Simulation summary

Compound & Space group & System & measured & Functional & Remark & Result \\
\hline
Cs2MnH6 & Fm-3m & - & - & revPBE & - & magnetic moment 0.33 μB/atom \\
zincblende InN & - & (110) surface plane, film thickness 14.1 Å & - & revTPSS & doubtful: it includes the strain energy of another functional's geometry & surface energy 1.39 J/m2 \\
stishovite (SiO2) & P42/mnm & neutral oxygen monovacancy, O-rich environment, 24 atoms per supercell & - & DFT (LDA) & doubtful: it includes the strain energy of another functional's geometry & formation energy 7.35 eV \\
NbWS4 & - & scandium on the niobium site in a sheet, sublattice concentration 1/6 & - & DFT-PBEsol & - & lattice constant a 3.244 Å; lattice constant b 5.646 Å; height between the outermost atoms 3.156 Å; mean distance from the doped site to its 6 nearest neighbours 2.523 Å; change in area per atom 0.798 % \\
theophrastite (H2NiO2) & - & two-dimensional crystal, number of layers: 1 & - & DFT (LDA) & - & largest spin moment on one atom 1.550 μB \\
MgO & - & (110) film, about 8 Å thick & - & HSE06@PBE & - & theoretical band gap 4.49 eV \\
Cd2HgTe3 & Pm & - & - & DFT (LDA) & doubtful: it includes the strain energy of another functional's geometry & formation energy -0.27 eV/atom \\
ScSbSTe2 & R3m & two-dimensional crystal, 2 layers thick & - & LDA (VWN) & doubtful: it includes the strain energy of another functional's geometry & cleavage energy 0.65 J/m2 \\
PbCdTe2 & R-3m & neutral cadmium-on-tellurium antisite, 28-atom host supercell & - & DFT-PBEsol & doubtful: the moment doesn't fit the electron count, so bands are partly filled on this k-mesh & net spin moment of the cell 0.603 μB; largest spin moment on one atom 0.025 μB \\
Sc3In2GaN6 & C2/m & - & - & DFT-PBE & - & density 6.087 g/cm³; mean distance to the nearest neighbour 2.224 Å; lattice constant a 10.22 Å; lattice constant b 4.544 Å; lattice constant c 6.442 Å; β of the conventional cell 109.0 ° \\
MgZn5O6 & P3m1 & neutral O vacancy (site 2 of 6), 36-atom cell, from the pure elements & - & DFT-r2SCAN & doubtful: it includes the strain energy of another functional's geometry & formation energy 4.21 eV \\
TaNbMo2As8 & Cm & - & - & SCAN & - & theoretical band gap 0.00 eV \\
BN & P-6m2 & two-dimensional crystal, 2 layers thick & - & rev-vdW-DF2 & - & hole mass (harmonic mean over directions) 1.305 m_e \\
BiSbS2I2 & Pmc21 & Sn substituting for Bi, 1 in 4 & - & DFT-HSE06 & - & theoretical widest gap near the Fermi level 1.698 eV; theoretical gap between filled and empty levels 0.000 eV \\
HfTiS4 & Pc & - & - & DFT-PBE & - & bulk modulus 74 GPa \\
wurtzite LiI & - & - & LiI (P63mc): optical gap = 6.12 eV (film, exciton spectrum) & DFT-PBEsol & - & theoretical widest gap near the Fermi level 4.208 eV; theoretical gap between filled and empty levels 4.208 eV \\
CaMgSi & P-6m2 & (11-20) surface plane, film thickness 9.1 Å & - & DFT-PBEsol & - & surface energy 0.95 J/m2 \\
ZrMoTe8 & P422 & (100) surface plane, film thickness 12.9 Å & - & DFT-PBEsol & - & mean distance to the nearest neighbour 2.827 Å; distance between the film's outermost nuclei 10.54 Å; shortest distance between two atoms 2.790 Å \\
TiSnGe2O8 & Cmmm & neutral oxygen monovacancy (next to 2 Ge and 1 Ti), 24-atom host supercell & - & DFT-PBEsol & - & mean outward shift of the defect site's first shell of neighbours 0.011 Å; largest shift of a host atom 0.160 Å \\
MgZnSi2N4 & P21 & neutral nitrogen monovacancy (site 1 of 4), 32-site supercell, all Δμ = 0 relative to the elemental phases & - & DFT-r2SCAN & doubtful: it includes the strain energy of another functional's geometry & formation energy 5.77 eV \\
InAl3N4 & P3m1 & zinc on the indium site, sublattice concentration 1/4 & - & DFT-PBE & - & substitution energy 0.28 eV \\
rh-In2O3 & - & - & volume = 12.61 Å³/atom (diffraction) & SevenNet-l3i5+D3(BJ) (machine-learned potential) & - & volume 13.0 Å³/atom \\
GeSb2S2Te2 & R3m & sheet, 1 layer & - & optB88-vdW & - & hole mass (harmonic mean over directions) 0.858 m_e \\
SnSi3O8 & C2 & - & - & DFT-r2SCAN & - & electron effective mass 0.72 m_e \\
In5P3As2 & I-4m2 & (100) surface plane, film thickness 6.4 Å & In5P3As2 (alloy, F-43m): band gap = 0.93 eV (film, 4 K, photoluminescence) & DFT-PBE & - & theoretical smallest direct gap 0.940 eV \\
Sc2InN3 & C2/m & - & - & DFT-PBEsol & - & shortest distance between two atoms 2.199 Å \\
Hg2SeTe & P3m1 & - & - & DFT-PBEsol & - & lattice constant a 4.470 Å; lattice constant c 7.321 Å; density 7.968 g/cm³; mean distance to the nearest neighbour 2.699 Å; shortest distance between two atoms 2.655 Å \\
NiFe & R-3m & (11-20) surface plane, film thickness 6.3 Å & - & EAM (force field) & - & surface energy 1.86 J/m2 \\
LaThIr6B4 & P6/mmm & - & - & DFT-r2SCAN & doubtful & energy of mixing from ThIr3B2 and LaIr3B2 in the P6/mmm structure -3.346 meV/atom \\
WSeTe & P63mc & - & - & r2SCAN+D3(BJ) & - & theoretical widest gap near the Fermi level 0.934 eV; theoretical gap between filled and empty levels 0.934 eV \\
RuO2 & P42/mnm & bismuth on the ruthenium site, with 25% bismuth & - & DFT-r2SCAN & doubtful & mean distance from the doped site to its 6 nearest neighbours 2.180 Å \\
W2SeTe3 & Pm & neutral hydrogen at an interstitial site, 24-site supercell, all Δμ = 0 relative to the elemental phases & - & r2SCAN+D3(BJ) & - & formation energy 0.72 eV \\